Simulation summary

- YAu2 [No. 139]: r²SCAN formation energy from the elements -0.93 eV/atom; vs experiment: formation enthalpy = -253.8 kJ/mol (high-temperature direct synthesis calorimetry)